DFT results

formula & symmetry & case & functional & remark & result & lab value \\
\hline
B3CuS3Se & C2/m & - & r2SCAN, harmonic & - & min. optical phonon freq. at Γ (DFT-r2SCAN, neg. if imag.) 76 cm^-1; largest vibrational wavenumber at the Brillouin-zone centre (r2SCAN, LO shift omitted) 976 cm^-1; r2SCAN minimum phonon frequency ω_min over cell-doubling modes (< 0 if imaginary) 50 cm^-1; r²SCAN minimum phonon frequency (negative if imaginary, otherwise set to 0) 0 cm^-1; highest lattice vibrational frequency from the r2SCAN meta-GGA 980 cm^-1; average phonon frequency (r2SCAN) 397 cm^-1 & - \\
LaN2Ti & P4/nmm & - & r2SCAN, harmonic & - & min. optical phonon freq. at Γ (DFT-r2SCAN, neg. if imag.) 104 cm^-1; largest vibrational wavenumber at the Brillouin-zone centre (r2SCAN, LO shift omitted) 655 cm^-1; r2SCAN minimum phonon frequency ω_min over cell-doubling modes (< 0 if imaginary) -21 cm^-1; r²SCAN minimum phonon frequency (negative if imaginary, otherwise set to 0) -81 cm^-1; highest lattice vibrational frequency from the r2SCAN meta-GGA 746 cm^-1 & - \\
Ir7NiSi8 & Pm & - & r2SCAN, harmonic & - & min. optical phonon freq. at Γ (DFT-r2SCAN, neg. if imag.) 59 cm^-1; largest vibrational wavenumber at the Brillouin-zone centre (r2SCAN, LO shift omitted) 450 cm^-1; r2SCAN minimum phonon frequency ω_min over cell-doubling modes (< 0 if imaginary) 9 cm^-1; r²SCAN minimum phonon frequency (negative if imaginary, otherwise set to 0) -30 cm^-1; highest lattice vibrational frequency from the r2SCAN meta-GGA 457 cm^-1 & - \\
CoCuO2 delafossite & - & element: Cu & r2SCAN, harmonic & - & min. optical phonon freq. at Γ (DFT-r2SCAN, neg. if imag.) 145 cm^-1; largest vibrational wavenumber at the Brillouin-zone centre (r2SCAN, LO shift omitted) 721 cm^-1; r2SCAN minimum phonon frequency ω_min over cell-doubling modes (< 0 if imaginary) 60 cm^-1; r²SCAN minimum phonon frequency (negative if imaginary, otherwise set to 0) 0 cm^-1; highest lattice vibrational frequency from the r2SCAN meta-GGA 743 cm^-1; average phonon frequency (r2SCAN) 411 cm^-1 & - \\
Al4Ga4OsRu3 & P4mm & - & r2SCAN, harmonic & - & min. optical phonon freq. at Γ (DFT-r2SCAN, neg. if imag.) 80 cm^-1; largest vibrational wavenumber at the Brillouin-zone centre (r2SCAN, LO shift omitted) 395 cm^-1; r2SCAN minimum phonon frequency ω_min over cell-doubling modes (< 0 if imaginary) 41 cm^-1; r²SCAN minimum phonon frequency (negative if imaginary, otherwise set to 0) 0 cm^-1; highest lattice vibrational frequency from the r2SCAN meta-GGA 395 cm^-1; average phonon frequency (r2SCAN) 225 cm^-1 & - \\
Li3Al2(AsO4)3 & Ia-3d & element: Li & r2SCAN, harmonic & - & min. optical phonon freq. at Γ (DFT-r2SCAN, neg. if imag.) -26 cm^-1; largest vibrational wavenumber at the Brillouin-zone centre (r2SCAN, LO shift omitted) 959 cm^-1; r2SCAN minimum phonon frequency ω_min over cell-doubling modes (< 0 if imaginary) -42 cm^-1; r²SCAN minimum phonon frequency (negative if imaginary, otherwise set to 0) -42 cm^-1; highest lattice vibrational frequency from the r2SCAN meta-GGA 959 cm^-1 & - \\
CTe2 (carbon ditelluride) & Cmce & - & r2SCAN+rVV10, harmonic & relaxed again to a volume 10% larger than its try's & min. optical phonon freq. at Γ (DFT-r2SCAN, neg. if imag.) 30 cm^-1; largest vibrational wavenumber at the Brillouin-zone centre (r2SCAN, LO shift omitted) 1095 cm^-1; r2SCAN minimum phonon frequency ω_min over cell-doubling modes (< 0 if imaginary) -7 cm^-1; highest lattice vibrational frequency from the r2SCAN meta-GGA 1128 cm^-1 & - \\
Ga12NiO19 & R-3 & - & harmonic phonons (r2SCAN, with PBEsol+U's Born charges) & - & min. optical phonon freq. at Γ (DFT-r2SCAN, neg. if imag.) 115 cm^-1; largest vibrational wavenumber at the Brillouin-zone centre (r2SCAN, LO shift omitted) 767 cm^-1; r2SCAN minimum phonon frequency ω_min over cell-doubling modes (< 0 if imaginary) 77 cm^-1; r²SCAN minimum phonon frequency (negative if imaginary, otherwise set to 0) 0 cm^-1; highest lattice vibrational frequency from the r2SCAN meta-GGA 798 cm^-1; average phonon frequency (r2SCAN) 388 cm^-1 & - \\
CuF5V & C2/c & - & harmonic phonons (r2SCAN, with PBEsol+U's Born charges) & - & min. optical phonon freq. at Γ (DFT-r2SCAN, neg. if imag.) 52 cm^-1; largest vibrational wavenumber at the Brillouin-zone centre (r2SCAN, LO shift omitted) 576 cm^-1; r2SCAN minimum phonon frequency ω_min over cell-doubling modes (< 0 if imaginary) 29 cm^-1; r²SCAN minimum phonon frequency (negative if imaginary, otherwise set to 0) 0 cm^-1; highest lattice vibrational frequency from the r2SCAN meta-GGA 624 cm^-1; average phonon frequency (r2SCAN) 289 cm^-1 & - \\
TaN (tantalum nitride) & P-62m & - & r2SCAN, harmonic & - & min. optical phonon freq. at Γ (DFT-r2SCAN, neg. if imag.) 150 cm^-1; largest vibrational wavenumber at the Brillouin-zone centre (r2SCAN, LO shift omitted) 696 cm^-1; r2SCAN minimum phonon frequency ω_min over cell-doubling modes (< 0 if imaginary) 106 cm^-1; r²SCAN minimum phonon frequency (negative if imaginary, otherwise set to 0) 0 cm^-1; highest lattice vibrational frequency from the r2SCAN meta-GGA 712 cm^-1; average phonon frequency (r2SCAN) 400 cm^-1 & - \\
B2N2ScTi2 & R-3m & - & r2SCAN, harmonic & - & min. optical phonon freq. at Γ (DFT-r2SCAN, neg. if imag.) 205 cm^-1; largest vibrational wavenumber at the Brillouin-zone centre (r2SCAN, LO shift omitted) 885 cm^-1; r2SCAN minimum phonon frequency ω_min over cell-doubling modes (< 0 if imaginary) 121 cm^-1; r²SCAN minimum phonon frequency (negative if imaginary, otherwise set to 0) 0 cm^-1; highest lattice vibrational frequency from the r2SCAN meta-GGA 885 cm^-1; average phonon frequency (r2SCAN) 467 cm^-1 & - \\
BrFGe & Pna21 & - & r2SCAN+rVV10, harmonic & - & min. optical phonon freq. at Γ (DFT-r2SCAN, neg. if imag.) 27 cm^-1; largest vibrational wavenumber at the Brillouin-zone centre (r2SCAN, LO shift omitted) 434 cm^-1; r2SCAN minimum phonon frequency ω_min over cell-doubling modes (< 0 if imaginary) 19 cm^-1; r²SCAN minimum phonon frequency (negative if imaginary, otherwise set to 0) 0 cm^-1; highest lattice vibrational frequency from the r2SCAN meta-GGA 480 cm^-1; average phonon frequency (r2SCAN) 160 cm^-1 & - \\
Be5SSe4 & R3m & - & r2SCAN+rVV10, harmonic & - & min. optical phonon freq. at Γ (DFT-r2SCAN, neg. if imag.) 20 cm^-1; largest vibrational wavenumber at the Brillouin-zone centre (r2SCAN, LO shift omitted) 641 cm^-1; r2SCAN minimum phonon frequency ω_min over cell-doubling modes (< 0 if imaginary) 10 cm^-1; highest lattice vibrational frequency from the r2SCAN meta-GGA 652 cm^-1; average phonon frequency (r2SCAN) 344 cm^-1; upper edge divided by lower edge of the lowest-frequency gap in the r2SCAN phonon spectrum (set to 1 without a gap) 1.18 & - \\
RuS2 & Pnnm & - & r2SCAN, harmonic & - & min. optical phonon freq. at Γ (DFT-r2SCAN, neg. if imag.) 162 cm^-1; largest vibrational wavenumber at the Brillouin-zone centre (r2SCAN, LO shift omitted) 471 cm^-1; r2SCAN minimum phonon frequency ω_min over cell-doubling modes (< 0 if imaginary) 109 cm^-1; r²SCAN minimum phonon frequency (negative if imaginary, otherwise set to 0) 0 cm^-1; highest lattice vibrational frequency from the r2SCAN meta-GGA 471 cm^-1; average phonon frequency (r2SCAN) 300 cm^-1 & - \\
B2Be2O5 & Pna21 & - & r2SCAN, harmonic & - & min. optical phonon freq. at Γ (DFT-r2SCAN, neg. if imag.) 148 cm^-1; largest vibrational wavenumber at the Brillouin-zone centre (r2SCAN, LO shift omitted) 1231 cm^-1; r2SCAN minimum phonon frequency ω_min over cell-doubling modes (< 0 if imaginary) 85 cm^-1; r²SCAN minimum phonon frequency (negative if imaginary, otherwise set to 0) 0 cm^-1; highest lattice vibrational frequency from the r2SCAN meta-GGA 1254 cm^-1; average phonon frequency (r2SCAN) 686 cm^-1 & - \\
O4SnZr & Pca21 & - & r2SCAN, harmonic & - & min. optical phonon freq. at Γ (DFT-r2SCAN, neg. if imag.) 111 cm^-1; largest vibrational wavenumber at the Brillouin-zone centre (r2SCAN, LO shift omitted) 759 cm^-1; r2SCAN minimum phonon frequency ω_min over cell-doubling modes (< 0 if imaginary) 61 cm^-1; r²SCAN minimum phonon frequency (negative if imaginary, otherwise set to 0) 0 cm^-1; highest lattice vibrational frequency from the r2SCAN meta-GGA 766 cm^-1; average phonon frequency (r2SCAN) 371 cm^-1 & - \\
Rb2LiGaF6 & Fm-3m & element: Li & r2SCAN, harmonic & - & min. optical phonon freq. at Γ (DFT-r2SCAN, neg. if imag.) 111 cm^-1; largest vibrational wavenumber at the Brillouin-zone centre (r2SCAN, LO shift omitted) 508 cm^-1; r2SCAN minimum phonon frequency ω_min over cell-doubling modes (< 0 if imaginary) 57 cm^-1; r²SCAN minimum phonon frequency (negative if imaginary, otherwise set to 0) 0 cm^-1; highest lattice vibrational frequency from the r2SCAN meta-GGA 508 cm^-1; average phonon frequency (r2SCAN) 234 cm^-1 & - \\
MgZnS2 & P-4m2 & - & r2SCAN, harmonic & - & min. optical phonon freq. at Γ (DFT-r2SCAN, neg. if imag.) 109 cm^-1; largest vibrational wavenumber at the Brillouin-zone centre (r2SCAN, LO shift omitted) 351 cm^-1; r2SCAN minimum phonon frequency ω_min over cell-doubling modes (< 0 if imaginary) 67 cm^-1; r²SCAN minimum phonon frequency (negative if imaginary, otherwise set to 0) 0 cm^-1; highest lattice vibrational frequency from the r2SCAN meta-GGA 424 cm^-1; average phonon frequency (r2SCAN) 231 cm^-1 & - \\
P5V3 & Cm & - & r2SCAN, harmonic & - & min. optical phonon freq. at Γ (DFT-r2SCAN, neg. if imag.) 172 cm^-1; largest vibrational wavenumber at the Brillouin-zone centre (r2SCAN, LO shift omitted) 438 cm^-1; r2SCAN minimum phonon frequency ω_min over cell-doubling modes (< 0 if imaginary) 99 cm^-1; r²SCAN minimum phonon frequency (negative if imaginary, otherwise set to 0) 0 cm^-1; highest lattice vibrational frequency from the r2SCAN meta-GGA 469 cm^-1; average phonon frequency (r2SCAN) 307 cm^-1 & - \\
(SF3)(BF4) & R3 & - & r2SCAN+rVV10, harmonic & - & min. optical phonon freq. at Γ (DFT-r2SCAN, neg. if imag.) 65 cm^-1; largest vibrational wavenumber at the Brillouin-zone centre (r2SCAN, LO shift omitted) 1175 cm^-1; r2SCAN minimum phonon frequency ω_min over cell-doubling modes (< 0 if imaginary) 9 cm^-1; r²SCAN minimum phonon frequency (negative if imaginary, otherwise set to 0) 0 cm^-1; highest lattice vibrational frequency from the r2SCAN meta-GGA 1230 cm^-1; average phonon frequency (r2SCAN) 425 cm^-1 & - \\
Eu2Cu3Ag6In8 & R-3m & - & r2SCAN, harmonic & - & min. optical phonon freq. at Γ (DFT-r2SCAN, neg. if imag.) 43 cm^-1; largest vibrational wavenumber at the Brillouin-zone centre (r2SCAN, LO shift omitted) 169 cm^-1; r2SCAN minimum phonon frequency ω_min over cell-doubling modes (< 0 if imaginary) 39 cm^-1; r²SCAN minimum phonon frequency (negative if imaginary, otherwise set to 0) 0 cm^-1; highest lattice vibrational frequency from the r2SCAN meta-GGA 186 cm^-1; average phonon frequency (r2SCAN) 99 cm^-1 & - \\
Cs2F6NaSb & Fm-3m & element: F & r2SCAN, harmonic & - & min. optical phonon freq. at Γ (DFT-r2SCAN, neg. if imag.) 69 cm^-1; largest vibrational wavenumber at the Brillouin-zone centre (r2SCAN, LO shift omitted) 443 cm^-1; r2SCAN minimum phonon frequency ω_min over cell-doubling modes (< 0 if imaginary) -83 cm^-1; r²SCAN minimum phonon frequency (negative if imaginary, otherwise set to 0) -83 cm^-1; highest lattice vibrational frequency from the r2SCAN meta-GGA 443 cm^-1 & - \\
RuPdAs6 & Pn-3 & - & r2SCAN, harmonic & - & min. optical phonon freq. at Γ (DFT-r2SCAN, neg. if imag.) 79 cm^-1; largest vibrational wavenumber at the Brillouin-zone centre (r2SCAN, LO shift omitted) 287 cm^-1; r2SCAN minimum phonon frequency ω_min over cell-doubling modes (< 0 if imaginary) 59 cm^-1; r²SCAN minimum phonon frequency (negative if imaginary, otherwise set to 0) 0 cm^-1; highest lattice vibrational frequency from the r2SCAN meta-GGA 287 cm^-1; average phonon frequency (r2SCAN) 194 cm^-1 & - \\
BaS3 (barium trisulfide) & P-421m & element: Ba & r2SCAN, harmonic & - & min. optical phonon freq. at Γ (DFT-r2SCAN, neg. if imag.) 69 cm^-1; largest vibrational wavenumber at the Brillouin-zone centre (r2SCAN, LO shift omitted) 467 cm^-1; r2SCAN minimum phonon frequency ω_min over cell-doubling modes (< 0 if imaginary) 38 cm^-1; r²SCAN minimum phonon frequency (negative if imaginary, otherwise set to 0) 0 cm^-1; highest lattice vibrational frequency from the r2SCAN meta-GGA 473 cm^-1; average phonon frequency (r2SCAN) 189 cm^-1 & - \\
LiBaF3 (lithium barium fluoride) & Pm-3m & - & r2SCAN, harmonic & - & min. optical phonon freq. at Γ (DFT-r2SCAN, neg. if imag.) 138 cm^-1; largest vibrational wavenumber at the Brillouin-zone centre (r2SCAN, LO shift omitted) 379 cm^-1; r2SCAN minimum phonon frequency ω_min over cell-doubling modes (< 0 if imaginary) 72 cm^-1; r²SCAN minimum phonon frequency (negative if imaginary, otherwise set to 0) 0 cm^-1; highest lattice vibrational frequency from the r2SCAN meta-GGA 501 cm^-1; average phonon frequency (r2SCAN) 245 cm^-1 & - \\
CoNiBe2 & Fm-3m & - & r2SCAN, harmonic & - & min. optical phonon freq. at Γ (DFT-r2SCAN, neg. if imag.) 299 cm^-1; largest vibrational wavenumber at the Brillouin-zone centre (r2SCAN, LO shift omitted) 531 cm^-1; r2SCAN minimum phonon frequency ω_min over cell-doubling modes (< 0 if imaginary) 186 cm^-1; r²SCAN minimum phonon frequency (negative if imaginary, otherwise set to 0) 0 cm^-1; highest lattice vibrational frequency from the r2SCAN meta-GGA 543 cm^-1; average phonon frequency (r2SCAN) 371 cm^-1 & - \\
Cs2Te3 & Cmc21 & - & r2SCAN, harmonic & - & min. optical phonon freq. at Γ (DFT-r2SCAN, neg. if imag.) 29 cm^-1; largest vibrational wavenumber at the Brillouin-zone centre (r2SCAN, LO shift omitted) 167 cm^-1; r2SCAN minimum phonon frequency ω_min over cell-doubling modes (< 0 if imaginary) 18 cm^-1; r²SCAN minimum phonon frequency (negative if imaginary, otherwise set to 0) 0 cm^-1; highest lattice vibrational frequency from the r2SCAN meta-GGA 168 cm^-1; average phonon frequency (r2SCAN) 67 cm^-1 & - \\
Mn6MoO12 & R-3 & - & harmonic phonons (r2SCAN, with PBEsol+U's Born charges) & - & min. optical phonon freq. at Γ (DFT-r2SCAN, neg. if imag.) -41 cm^-1; largest vibrational wavenumber at the Brillouin-zone centre (r2SCAN, LO shift omitted) 847 cm^-1; r2SCAN minimum phonon frequency ω_min over cell-doubling modes (< 0 if imaginary) -110 cm^-1; r²SCAN minimum phonon frequency (negative if imaginary, otherwise set to 0) -110 cm^-1; highest lattice vibrational frequency from the r2SCAN meta-GGA 854 cm^-1 & - \\
F17K3Pb5Th & P1 & element: F & r2SCAN, harmonic & - & min. optical phonon freq. at Γ (DFT-r2SCAN, neg. if imag.) 21 cm^-1; largest vibrational wavenumber at the Brillouin-zone centre (r2SCAN, LO shift omitted) 457 cm^-1; r2SCAN minimum phonon frequency ω_min over cell-doubling modes (< 0 if imaginary) 16 cm^-1; r²SCAN minimum phonon frequency (negative if imaginary, otherwise set to 0) 0 cm^-1; highest lattice vibrational frequency from the r2SCAN meta-GGA 462 cm^-1; average phonon frequency (r2SCAN) 178 cm^-1 & - \\
hexagonal rhenium diboride & P63/mmc & - & r2SCAN, harmonic & - & min. optical phonon freq. at Γ (DFT-r2SCAN, neg. if imag.) 154 cm^-1; largest vibrational wavenumber at the Brillouin-zone centre (r2SCAN, LO shift omitted) 797 cm^-1; r2SCAN minimum phonon frequency ω_min over cell-doubling modes (< 0 if imaginary) 99 cm^-1; r²SCAN minimum phonon frequency (negative if imaginary, otherwise set to 0) 0 cm^-1; highest lattice vibrational frequency from the r2SCAN meta-GGA 806 cm^-1; average phonon frequency (r2SCAN) 505 cm^-1 & - \\
BaS2 (barium disulfide) & C2/c & element: Ba & r2SCAN, harmonic & - & min. optical phonon freq. at Γ (DFT-r2SCAN, neg. if imag.) 68 cm^-1; largest vibrational wavenumber at the Brillouin-zone centre (r2SCAN, LO shift omitted) 472 cm^-1; r2SCAN minimum phonon frequency ω_min over cell-doubling modes (< 0 if imaginary) 32 cm^-1; r²SCAN minimum phonon frequency (negative if imaginary, otherwise set to 0) 0 cm^-1; highest lattice vibrational frequency from the r2SCAN meta-GGA 477 cm^-1; average phonon frequency (r2SCAN) 163 cm^-1 & BaS2 (C2/c): highest zone-centre phonon = 474 cm⁻¹ (nanostructure, Raman) \\
B4FeMnNi2 & Pmm2 & - & r2SCAN, harmonic & - & min. optical phonon freq. at Γ (DFT-r2SCAN, neg. if imag.) 164 cm^-1; largest vibrational wavenumber at the Brillouin-zone centre (r2SCAN, LO shift omitted) 786 cm^-1; r2SCAN minimum phonon frequency ω_min over cell-doubling modes (< 0 if imaginary) 98 cm^-1; r²SCAN minimum phonon frequency (negative if imaginary, otherwise set to 0) 0 cm^-1; highest lattice vibrational frequency from the r2SCAN meta-GGA 816 cm^-1; average phonon frequency (r2SCAN) 402 cm^-1 & - \\